DFT results

We ran rev-vdW-DF2 on monoclinic Pd$_{2}$Se$_{3}$S in P2$_{1}$, no. 4 (+2% biaxial strain parallel to (001), zero out-of-plane strain) and found that its mean nearest-neighbour distance is 2.375 Å, its shortest Pd–neighbor distance in the first coordination shell is 2.407 Å and its distance from Pd to its farthest first-shell neighbor is 2.524 Å.
We ran PBE on tetragonal CSi$_{9}$ in I-4, no. 82 and found that its bulk modulus is 104 GPa.
We ran PBE on monoclinic hafnium zirconate (HfZrO$_{4}$) in P2$_{1}$/c, no. 14 and found that its relative energy E$_{rel}$ (reference: R-3m structure) is -44.79 meV/atom.
We ran r2SCAN on monoclinic Pd$_{2}$PSb$_{2}$I in P2$_{1}$, no. 4 and found that its mean distance between the iodine site and the 4 closest atoms is 2.871 Å.
When FeSi-type cobalt monosilicide (biaxial ε$_{∥}$ = +1%, (001) plane) is calculated with MS2, the strain-induced change in total energy is 2.807 meV/atom and the mean in-plane stress (negative in compression) is 4.384 GPa.
We ran PBEsol on hexagonal GeSiO$_{4}$ in P-6m2, no. 187 (at p = 2 GPa) (remark: doubtful) and found that its directionally averaged hole effective mass (harmonic mean) is 1.800 m₀.
We ran PET-MAD-S 1.6 (machine-learned potential) on tetragonal titanium(IV) oxide (TiO$_{2}$) in P4$_{2}$/nmc, no. 137 (remark: doubtful: the cell is unstable against strain in DFT) and found that its second-order elastic constant C$_{11}$ is 258.7 GPa, its second-order elastic constant C$_{12}$ is 342.6 GPa, its second-order elastic constant C$_{13}$ is 67.55 GPa, its second-order elastic constant C$_{33}$ is 175.9 GPa and its second-order elastic constant C$_{44}$ is -138.0 GPa.
We ran PET-OMat-S (machine-learned potential) on chalcopyrite CGSe (at p = 1 GPa) and found that its atomic volume is 22.3 Å³ per atom. As measured, CuGaSe2 (I-42d) at ambient pressure has a volume of 21.76 Å³/atom (293 K, diffraction).
When HfSe2 in P63/mmc (at 2 GPa) is calculated with PBE+D3(BJ), the density ρ is 8.085 g cm⁻³, the mean nearest-neighbour distance is 2.672 Å and the shortest distance between hafnium and a neighbouring atom is 2.672 Å. Experiment gives HfSe2 (P-3m1) at ambient pressure a density of 7.46 g/cm³.
When rhombohedral Ta$_{2}$AgLiO$_{6}$ in R3, no. 146 is calculated with PBEsol, the CBM effective mass is 0.85 m₀.
We ran PBE on trigonal Si$_{3}$P$_{4}$ in P31c, no. 159 and found that its directionally averaged hole effective mass (harmonic mean) is 1.462 m₀.
We ran MEAM (force field) on orthorhombic NiCoMn$_{2}$ in Pmmm, no. 47 (biaxial ε$_{∥}$ = -1.2%, (010) plane) and found that its atomic volume is 11.4 Å³ per atom.